Computed values

monoclinic ZrHf3S5Se3 (space group Pm) | PET-OMAD-S+D3(BJ) (machine-learned potential) (remark: without LO-TO splitting) | ω_max(Γ): 331 1/cm
tetragonal NbAlCa2O6 (space group P4/mmm) | DFT (PBE) | volumetric mass density: 4.164 g/cm^3 | average distance from each atom to its closest neighbor: 2.053 Å | a-axis length: 3.901 Å | c-axis lattice parameter: 7.756 Å | Ca-site bond length averaged over the 12 nearest neighbours: 2.766 Å
rhombohedral HgPbTe2 (space group R3m), +3.6% biaxial strain parallel to (0001) | DFT-LDA | harmonic mean of the directional hole effective masses: 0.445 m_0
rhombohedral PbSi6C7 (space group R3m) | MACE-MPA-0 (machine-learned potential) | VRH shear modulus G: 125.6 GPa | modulus of elasticity (Hill average): 313.5 GPa | elastic constant C11: 379.2 GPa | elastic constant C12: 117.5 GPa | elastic constant C13: 105.9 GPa | elastic constant C33: 455.5 GPa
trigonal Zn3Cd3Mg2O8 (space group P3m1), uniaxial [0001] strain of +2.4% | DFT-LDA | CBM effective mass: 0.13 m_0
orthorhombic Cu8HfSrGe2 (space group Cmmm), -2.4% biaxial strain parallel to (010) | DFT (PBEsol) | mean atomic volume: 14.2 Å^3/atom
trigonal Ge2VSbTe5 (space group P3m1), (0001) in-plane biaxial strain of -2.25%, no out-of-plane cell relaxation | DFT-LDA | mean density of states in a window of roughly ±0.2 eV centred on EF: 0.457 states/eV per atom | spin polarization near the Fermi level: 93.36 % | largest local magnetic moment (spin contribution): 1.964 μB
B2 AlRh (space group Pm-3m) | DFT-LDA | incompressibility: 227 GPa
GaCuBr4, two-dimensional crystal, both in-plane lattice constants changed by +2% | HSE06 hybrid DFT | E_vac − E_CBM: 4.41 eV
tetragonal Si3GeSn2 (space group I-4m2), 1 GPa | DFT (PBEsol) | lowest optical phonon frequency at Γ (imaginary shown as negative): 60.73 1/cm
trigonal AlGa2As3 (space group P3m1) | GW (G0W0 from LDA) | calculated lowest direct bandgap: 1.449 eV
face-centered cubic Pd | DFT-LDA | mean atomic volume: 14.2 Å^3/atom; vs lab value: volume = 14.71 Å³/atom (diffraction)